Simulation summary

RuIF5 in P-1, no. 2
functional: r²SCAN+rVV10
largest atomic moment: 1.52 μB
magnetisation: 0.00 T
lead of parallel spins over the best other order: -4.6 meV per magnetic atom

Be2SeS in I-42d
functional: HSEsol
magnetic moment: 0.00 μB/atom

LaPtGe in I4_1md, no. 109
functional: r²SCAN, from the Fermi surface
mean plasma frequency: 3.04 eV

Cs2NiI6 in Fm-3m, no. 225
functional: r²SCAN+rVV10
largest atomic moment: 1.00 μB
magnetisation: 0.07 T

Li3Mg2IrO6 in C2/m
functional: r2SCAN meta-GGA
largest atomic moment: 0.85 μB
magnetisation: 0.00 T
lead of parallel spins over the best other order: -7 meV per magnetic atom

La2UO6 in Immm, no. 71
functional: r2SCAN meta-GGA
density: 7.99 g/cm³
energy above competing phases: -63 meV/atom
cohesive energy: 7.05 eV/atom

Na3As in Fm-3m, no. 225
functional: a fit to the RPA's screening (on r²SCAN's bands)
inverse range of the screening: 1.03 Å⁻¹

CuAu-ordered CuAlSe2 in P-4m2, no. 115
functional: r2SCAN meta-GGA
volume: 21.6 Å³/atom
measured: CuAlSe2 (I-42d): volume = 21.54 Å³/atom (diffraction)

NiCoMnO6 in P312, no. 149
functional: r²SCAN+U
calculated least direct gap: 1.62 eV

CuAgZn2 in I4/mmm
functional: r2SCAN meta-GGA
volume: 14.0 Å³/atom

TiVBr2Cl2 in P2/m, no. 10
functional: r²SCAN+U+rVV10
formation energy: -1.54 eV/atom

Hf2Ni in Pnma, no. 62
functional: r2SCAN meta-GGA
magnetic moment: 0.00 μB/atom

Ba3Mn2O5 in I2_13, no. 199
functional: r²SCAN+U
formation energy: -2.26 eV/atom

La2CoMnO6 in R-3
functional: r²SCAN+U fit to orders
magnon bandwidth by the fit to orders: 135 meV
Curie-Weiss temperature by the fit to orders: 354 K
spin-wave stiffness by the fit to orders: 123 meV Å²

Li2CoOSe in Pmma, no. 51
functional: r2SCAN meta-GGA
magnetic moment: 0.00 μB/atom

MnRhAs in P-62m, no. 189
functional: DFT (PBE)
formation energy: -0.32 eV/atom